{"compound": "Cu3SiO4", "space_group": "P4/n", "method": "r2SCAN+U+rVV10", "crystal density [g/cm^3]": 4.94, "formation energy ΔEcp relative to the most competing phases [meV/atom]": 125}
{"compound": "Ba2CaB6O12", "space_group": "R-3", "method": "r²SCAN", "calculated band gap Eg [eV]": 5.71, "expt.": "optical gap 6.97 eV (single crystal, UV transmission cutoff)"}
{"compound": "Ti3MoAl2", "space_group": "P-3m1", "method": "r²SCAN", "total magnetic moment per atom [μB per atom]": 0.00}
{"compound": "thortveitite (scandium disilicate)", "space_group": "C2/m", "method": "AFQMC on cohesion (with the RPA's size correction)", "atomisation energy per atom calculated with AFQMC [eV atom⁻¹]": 6.82, "relative correlation contribution to the cohesive energy [%]": 29}
{"compound": "Co3Al3Si4", "space_group": "Im-3m", "method": "r²SCAN", "bulk modulus B0 [GPa]": 160}
{"compound": "SrMg2N2", "space_group": "P-3m1", "system": "(10-12) surface", "method": "r²SCAN", "surface energy γ [J m-2]": 1.05}
{"compound": "HZO", "space_group": "P-1", "method": "HSE06", "calculated band gap Eg [eV]": 5.40}
{"compound": "Sr3Ti2O6(001) surface", "space_group": "I4/mmm", "method": "r²SCAN", "surface energy γ [J m-2]": 0.72}
{"compound": "Ni3(O2)4(01-12) surface", "space_group": "R-3", "method": "r²SCAN", "workfunction [eV]": 6.22}
{"compound": "lead hexafluorozirconate(201) surface", "space_group": "Cmme", "method": "r²SCAN", "ionization energy [eV]": 8.51}
{"compound": "V2GaC", "space_group": "P63/mmc", "method": "r²SCAN", "shear elastic modulus [GPa]": 132, "Young modulus [GPa]": 321}
{"compound": "CoNi(01-12) surface", "space_group": "R-3m", "method": "r²SCAN", "workfunction [eV]": 4.97}
{"compound": "KSbS2", "space_group": "C2/c", "method": "r2SCAN+rVV10", "shear elastic modulus [GPa]": 9, "Young modulus [GPa]": 24}
{"compound": "MnB2", "space_group": "P6/mmm", "method": "PBEsol", "largest site-resolved magnetic moment [Bohr magnetons]": 2.06, "saturation magnetic polarisation Js [T]": 0.00, "abs(P(EF)) [%]": 0.00, "FM stabilisation energy against the most favourable competing order [meV per magnetic atom]": -50, "expt.": "ordered moment 2.6 μB (powder, for Mn, neutron diffraction), saturation moment per atom 0.0633 μB (AlB2 type)"}
{"compound": "barium copper sulfur fluoride", "space_group": "P4/nmm", "method": "r2SCAN, Reuss's bound at 300 K", "r2SCAN Reuss-averaged bulk modulus at 300 K [GPa]": 60.7}
{"compound": "ScP5", "space_group": "P21/m", "method": "AFQMC on the volume (with the RPA's size correction)", "auxiliary-field QMC bulk modulus B [GPa]": 74.5, "AFQMC equilibrium volume [Å3/atom]": 18.34, "AFQMC volume correction [%]": -0.9}
{"compound": "LuGa(BO3)2", "space_group": "R-3", "method": "derived from DFT (r2SCAN)", "r2SCAN mean-field band gap underlying one-shot GW [eV]": 5.64}
{"compound": "pentaniobium trisilicide(0001) surface", "space_group": "P63/mcm", "system": "another cut", "method": "r²SCAN", "surface energy γ [J m-2]": 2.07}
{"compound": "Mn2Pd7Sn3", "space_group": "I4/mmm", "method": "r²SCAN", "shear elastic modulus [GPa]": 30, "Young modulus [GPa]": 85}
{"compound": "Ba3FeSbO7", "space_group": "I4mm", "method": "r2SCANh", "Eg (r2SCANh) [eV]": 2.24, "difference between the direct and fundamental band gaps (r2SCANh) [eV]": 0.53}
{"compound": "FeNi5P", "space_group": "P4/mmm", "system": "(001) surface", "method": "r²SCAN", "workfunction [eV]": 5.36}
{"compound": "HfTa3Ga2", "space_group": "Fmm2", "system": "(111) surface", "method": "r²SCAN", "surface energy γ [J m-2]": 2.44}
{"compound": "Sr2CeMnO6", "space_group": "P21/c", "method": "r2SCAN+U", "maximum altermagnetic spin splitting [eV]": 0.09, "mean altermagnetic spin-splitting energy ⟨ΔE⟩ [eV]": 0.015, "E(lowest non-altermagnetic order) − E(lowest altermagnetic order) [meV per magnetic atom]": -0.1}
{"compound": "Au3PSe4(120) surface", "space_group": "Pmn21", "method": "r²SCAN", "ionization energy [eV]": 5.19}
{"compound": "KAgF4", "space_group": "I4/mcm", "method": "r²SCAN", "atomic volume [Å3/atom]": 16.4, "expt.": "volume 16.17 Å³/atom (diffraction)"}
{"compound": "Ag2BeSnSe4(103) surface", "space_group": "I-42m", "method": "r2SCAN+rVV10", "surface energy γ [J m-2]": 0.52}
{"compound": "MnPd7", "space_group": "Fm-3m", "method": "r²SCAN", "total magnetic moment per atom [μB per atom]": 0.80}
{"compound": "CsPOS2", "space_group": "Immm", "method": "r2SCAN+rVV10", "crystal density [g/cm^3]": 2.84, "formation energy ΔEcp relative to the most competing phases [meV/atom]": 42, "cohesion energy [eV atom⁻¹]": 4.02}
{"compound": "HfZr3N", "space_group": "Pmn21", "method": "r²SCAN", "shear elastic modulus [GPa]": 64, "Young modulus [GPa]": 165}
{"compound": "zinc-blende CdTe", "space_group": "F-43m", "method": "HSE06", "calculated band gap Eg [eV]": 1.57, "expt.": "band gap 1.44 eV (298 K)"}
{"compound": "GaHf3N2", "space_group": "P-6m2", "method": "r²SCAN", "bulk modulus B0 [GPa]": 197}
{"compound": "Mg3Pd", "space_group": "P63/mmc", "method": "r²SCAN", "bulk modulus B0 [GPa]": 64}